AM05 predicts that Fe4Ir8In3Ga (Pm-3m) (on the lattice of Fe4Co8In3Ga) has a net magnetization of 1.0 Bohr magnetons per atom.
AM05 predicts that Ag6Si2O7 (P2/c) (uniaxial strain ∥ [010]: +3%) has a theoretical lowest direct bandgap of 0.523 eV.
HSE12s predicts that SrAgAl (P-62m) (in the unit cell of SrAgIn) has a theoretical energy band gap of 0.0 eV.
SevenNet-0 (machine-learned potential) gives SnZn2F6 (P-62m) a C44 of 18.90 GPa, a ν_VRH of 0.364, a longitudinal sound velocity v_l (polycrystalline) of 4.528 km/s, a transverse wave speed c_T in a polycrystalline solid of 2.092 km/s and a θ_D from elastic constants of 287.3 K.
GGA-PBEsol predicts that Mn2Ta2CSi2 (I4/mmm) has a formation energy from the elements of -0.5 eV/atom.
GGA-PBEsol gives Co4PdPt3 (Cm) a net magnetization of 1.1 Bohr magnetons per atom.
r²SCAN+D3(BJ) predicts that SnSSe (Ima2) has a formation energy from the elements of -0.4 eV/atom.
rev-vdW-DF2 predicts that SrSnO2Br2 (P4mm) has a formation energy from the elements of -1.8 eV/atom.
HSE06 hybrid DFT predicts that RbIrS2 (P6_3/mmc) (remark: without LO-TO splitting) has an ω_max(Γ) of 351 cm⁻¹.
HSE06 hybrid DFT predicts that Ge3ZnS4 (R-3m) has a theoretical energy band gap of 0.4 eV.
r2SCAN meta-GGA gives Y3Lu3Ta2O14 (C2) (+2.4% shear deformation between [010] and [001]) an average nearest-neighbor distance ⟨d_NN⟩ of 2.084 angstrom, a minimum first-shell distance around O of 1.922 angstrom and a d_max from O to its first coordination shell of 2.390 angstrom.
GGA-PBEsol predicts that HfTi7O16 (P1) (uniaxial strain ∥ [001]: +1%) has an electron effective mass m* of 1.75 m0.
r2SCAN meta-GGA predicts that RuCoNiAl3 (P-3m1) (ordered, space group P-3m1, 0% unlike pairs) has a near-Fermi-level density of states (DOS, window half-width ≈ 0.4 eV) of 0.431 states/eV per atom and a relative energy vs. P3m1 ordering of 3.132 meV per atom.
PET-MAD-S 1.6+D3(BJ) (machine-learned potential) gives CO2-III ((010)-plane biaxial strain: +0.75%) a cell volume per atom of 14 A^3/atom. When unstrained CO2 (Pa-3) is measured, the volume is 14.82 Å³/atom (150 K, diffraction).
GGA-PBEsol predicts that AgCuCdSiSe4 (I-4) (remark: doubtful: the gap is so narrow that the bands may be inverted) has a hole conductivity effective mass (directional harmonic mean) of 0.132 m0.
r2SCAN meta-GGA gives Nb5Mo (P4/mmm) (+1.8% shear strain between [001] and [110]) a near-Fermi-level density of states (DOS, window half-width ≈ 0.2 eV) of 1.143 states/eV per atom, an energy relative to the unstrained structure of 0.164 meV per atom and a σ_shear of 0.328 GPa.